crystal, symmetry, case, measured, functional, remark, result
CaHgGeSe3, "P-6, no. 174", "Ga-on-Ge substitution, on 1 of 6 sublattice sites", -, r²SCAN, -, cell parameter a 7.059 angstrom; c 4.297 angstrom; average distance from the dopant site to its 3 nearest neighbors 2.306 angstrom; lattice volume change on a per-atom basis -1.915 %
AgCuNiSn, "Pmn21, no. 31", -, -, r²SCAN, -, density of states within about 0.2 eV of the Fermi energy 0.418 states/eV per atom
Li3Ga2, "R-3m, no. 166", "(0001) face, thickness t = 9.2 Å", -, PET-OMAD-S (machine-learned potential), -, E_surf 1.76 J m⁻²
Sn5Ge11, Pmm2, -, -, r2SCAN+SOC, -, density of states within about 0.4 eV of the Fermi energy 0.043 states/eV per atom
InTe, R3m, "sheet, 2 layers", -, PET-MAD-S 1.6+D3(BJ) (machine-learned potential), -, cleavage energy 0.31 J m⁻²
Sn3GeTe3SSe4, -, sheet, -, PBEsol, doubtful: the cell and its end members may not have kept one structure, enthalpy of mixing from the two-dimensional end members Sn3GeS4Se4 and Sn3GeTe4Se4 of the same structure type 3.157 meV atom⁻¹
beta-GaAlO3, -, "(100) face, thickness t = 11.8 Å", -, PBE, -, mean nearest-neighbour distance 1.863 angstrom; film thickness (nucleus to nucleus) 9.964 angstrom; smallest interatomic separation 1.824 angstrom
HfZrS2Se2, "Cm, no. 8", "two-dimensional (2D) nanosheet, 2-layer-thick film", -, SevenNet-l3i5+D3(BJ) (machine-learned potential), -, cleavage energy 0.44 J m⁻²
AlBN2, "Cm, no. 8", "neutral B vacancy (site 2 of 2), biaxially strained by -0.5% in the (001) plane (ordered-cell indices), supercell of 32 atoms", -, PBE, -, theoretical largest spacing between adjacent energy levels near the Fermi level 1.452 eV; theoretical energy gap between occupied and unoccupied states 0.000 eV
TaSnS4, "P2/m, no. 10", "two-dimensional (2D) nanosheet, layer number N = 1", -, LDA, -, cleavage energy 0.34 J m⁻²
HfZr7N8, "C2/m, no. 12", "C-on-N substitution (site 3 of 3), with 12.5% carbon", -, PBE, -, density of states within about 0.4 eV of the Fermi energy 0.305 states/eV per atom
Zn2GeO4, "I-42d, no. 122", "(110) face, thickness t = 7.6 Å", -, PBE, doubtful: it includes the strain energy of another functional's geometry, E_surf 0.82 J m⁻²
Hf2Au, I4/mmm, -, volume = 20.19 Å³/atom (diffraction), PBEsol, -, volume per atom 19.8 A^3/atom
NaNO2, Imm2, "(110) surface, 12.1 Å film", "bulk NaNO2 (Imm2): optical gap = 3.14 eV (single crystal, 298 K, approximate, optical absorption edge)", HSE06@PBE, -, "theoretical direct gap E_g,dir 4.462 eV"
ScMnNi2P2, Pmc21, "(010) surface, 13.7 Å film", -, PBEsol, -, E_surf 1.93 J m⁻²
WTe2, -, two-dimensional (2D) nanosheet, -, LDA, -, WF 4.55 eV
SnPtSe2S2, -, two-dimensional (2D) nanosheet, -, HSE06, -, valence band maximum below the vacuum level 6.67 eV
W2SSeTe2, "P3m1, no. 156", "neutral W vacancy (next to 3 S and 3 Se), 24-atom cell, μ_i = μ_i(pure element)", -, r2SCAN+rVV10, -, formation energy E_f 4.96 eV
Bi2Sb4Te9, "P-1, no. 2", "Se-on-Te substitution (site 3 of 5), on 1 of 18 sublattice sites", -, LDA, doubtful: it includes the strain energy of another functional's geometry, ΔE_sub -0.18 eV
C15b MgCu4Sn, -, "neutral Mg-on-Sn antisite defect, 24 atoms per supercell", -, LDA, -, density of states within about 0.4 eV of the Fermi energy 0.329 states/eV per atom
MoVS4, "Pmma, no. 51", "two-dimensional (2D) nanosheet, 2-layer-thick film", -, PBE+D3(BJ), -, WF 5.94 eV
Na12Au2CuAgO8, "Amm2, no. 38", -, -, HSEsol, doubtful: it includes the strain energy of another functional's geometry, ΔH_mix relative to Na6AuCuO4 (Cmmm) and Na6AuAgO4 (Cmmm) 1.080 meV atom⁻¹
CuPt-ordered InGaP2, "R3m, no. 160", "(11-20) face, thickness t = 8.0 Å", -, LDA, -, CBM depth below vacuum 4.23 eV
orthorhombic NiGe, "Pnma, no. 62", -, volume = 13.40 Å³/atom (diffraction), PBEsol, -, volume per atom 13.1 A^3/atom